| Formula | Symmetry | Case | observed | Method | Remark | Largest spin moment on one atom [μB] |
|---|---|---|---|---|---|---|
| TiGeSi₂O₈ | Immm, No. 71 | neutral V_Si, supercell of 36 atoms | - | r²SCAN | doubtful | 0.962 |
| ilmenite nickel(II) titanate(0001) | - | 9.2 Å thick film | - | HSE03 | - | 1.699 |
| CeNiAs | P63/mmc | - | - | PBE | - | 0.631 |
| WSeTe | - | In substituting for W in a sheet, 1 in 12 | - | HSE06 | - | 0.296 |
| CdNiCl₄ | C2/m, No. 12 | atomically thin sheet, 2-layer slab | - | PBE+U | - | 1.708 |
| GaAlSb₂ | P3m1, No. 156 | neutral Sb_Ga, supercell of 36 atoms | - | HSE06 | - | 0.000 |
| spinel CdCr2Se4 | Fd-3m | - | - | r²SCAN | - | 3.167 |
| chromium silicon telluride | R3̄, No. 148 | - | ordered moment 2.8 μB (rhombohedral van der Waals layered, single crystal, for Cr, 2 K, isothermal magnetization) | HSE06 | - | 3.441 |